Co$_3$PdGeSi$_3$ (R3), -1.2% uniaxial deformation along [0001] / MACE-MPA-0 (machine-learned potential) / average volume per atom: 12 A^3/atom
ordered PtGe$_{0.25}$Si$_{0.75}$ (Cmc2$_1$), (001)-plane biaxial strain: +0.5% / DFT-PBE / average volume per atom: 16 A^3/atom
ScBa$_2$Ni$_3$O$_7$ (Pmmm), at a pressure of 8 GPa / DFT-PBEsol / average volume per atom: 12 A^3/atom
FeVO$_4$ (Cmcm) / PET-OMat-S (machine-learned potential) / average volume per atom: 12 A^3/atom; vs lab value: volume = 11.86 Å³/atom (diffraction)
ordered Mg$_{0.75}$Zn$_{0.25}$O (Pm$\bar{3}$m), +1% uniaxial deformation along [110] / PBE+U / average volume per atom: 10 A^3/atom
TaSi$_3$C$_2$Ge$_2$ (P3m1), at a pressure of 15 GPa / DFT-PBEsol / average volume per atom: 13 A^3/atom
ordered Hg$_{0.5}$Zn$_{0.5}$Se (P3m1), (0001)-plane biaxial strain: +0.8% / DFT-PBE / average volume per atom: 27 A^3/atom
HfPtSi (Pnma) / DFT-r2SCAN / average volume per atom: 16 A^3/atom; vs lab value: volume = 15.91 Å³/atom (diffraction)